Formula & Symmetry & System & Method & Result & expt. \\
\hline
Ag$_2$ZnSiTe$_4$ & I-4 & - & Boltzmann equation in r2SCAN & relative coherence contribution to the lattice thermal conductivity at 300 K (BTE, r2SCAN) 6.85 %; highest-to-lowest directional ratio of lattice thermal conductivity κ$_l$ at 300 K obtained by solving the BTE with r2SCAN force constants 1.06; lowest directional κ$_L$ at 300 K (r2SCAN, phonon BTE) 1.21 W m⁻¹ K⁻¹; average phonon linewidth-to-frequency ratio at 300 K from the Boltzmann transport equation with r2SCAN 3.76 %; r2SCAN BTE lattice thermal conductivity at 300 K, averaged over x, y and z 1.26 W m⁻¹ K⁻¹ & - \\
Ga(IO3)3 & P63 & - & G0W0 with the Bethe-Salpeter equation (from r2SCAN) & computed optical gap E$_{opt}$ from G_0W_0 plus the Bethe-Salpeter equation 4.69 eV; G0W0-BSE energy of the first direct exciton 4.75 eV; computed exciton binding energy included in the optical gap 0.98 eV & optical gap 3.94 eV (at an unstated temperature, by optical measurement) \\
Ag2ZrTe3 & C2/m & - & HSE06 & computed minimum direct band gap 1.17 eV; density ρ 6.68 g/cm3; energy relative to competing phases -7 meV per atom & - \\
Ga5As3Te3 & Pmm2 & - & HSE06 & computed minimum direct band gap 0.36 eV & - \\
Ca3Sn2N2 & I4/mmm & - & HSE06 & total magnetic moment per atom 0.00 μB/atom & - \\
MnBO$_3$ & C2/c & temperature: 300 & HSE06 & relative contribution of four-phonon processes to the scattering of heat-carrying modes at 300 K, from the Boltzmann transport equation with HSE06 6.6 %; phonon mean free path at which the normalized cumulative κ$_L$ reaches 0.5 (BTE with HSE06, T = 300 K) 24.2 nm & - \\
ZnAl$_2$GeN$_4$(102) surface & I-42m & - & r2SCAN+rVV10 & IP 5.37 eV & - \\
ZnSnBi2 & I-42d & (001) surface & r2SCAN+rVV10 & surface energy γ 0.59 J/m^2 & - \\